{"formula": "1T-hafnium disulfide", "sg": "P-3m1", "case": "(0001)-plane biaxial strain: -1%", "xc": "DFT (LDA)", "volume [Å³/atom]": 20.4}
{"formula": "zirconium carbide", "sg": "P6₃/mmc", "case": "atoms initially in the NiAs-type arrangement", "xc": "rSCAN", "energy of formation [eV/atom]": -0.50, "experimental value": "ZrC (NaCl type, Fm-3m): formation enthalpy -45 kcal/mol"}
{"formula": "hübnerite (manganese tungstate)", "xc": "DFT-PBEsol", "lattice constant a [Å]": 4.747, "lattice constant b [Å]": 5.721, "lattice constant c [Å]": 4.977, "density [g/cm³]": 7.441, "mean distance to the nearest neighbour [Å]": 1.889, "β of the conventional cell [°]": 91.15, "experimental value": "a = 4.83, b = 5.76, c = 4.998 Å (300 K, neutron powder diffraction, on the paper's own axes), density 7.15 g/cm³ (huebnerite)"}
{"formula": "GeC3O8", "sg": "C2", "case": "+2% uniaxial strain along [100]", "xc": "CHGNet 0.3.0+D3(BJ) (machine-learned potential)", "volume [Å³/atom]": 9.0}
{"formula": "PtCd2", "sg": "Fm-3m", "xc": "DFT-PBE", "mean distance to the nearest neighbour [Å]": 2.799, "lattice constant a [Å]": 6.463, "mean distance from the Cd site to its 4 nearest neighbours [Å]": 2.799}
{"formula": "L12 MnPt₃", "xc": "optB88-vdW", "net moment [μB/atom]": 1.05, "experimental value": "saturation moment per atom 1.03 μB (Cu3Au type, 77 K)"}
{"formula": "CuGaO2", "sg": "P3m1", "xc": "PBE+D3(BJ)", "density of states within about 0.4 eV of the Fermi level [states/eV per atom]": 0.385, "spin polarisation near the Fermi level [%]": -20.53, "largest spin moment on one atom [μB]": 0.283}
{"formula": "bismuth indate", "sg": "R32", "xc": "SevenNet-0 (machine-learned potential)", "energy of formation [eV/atom]": -1.38}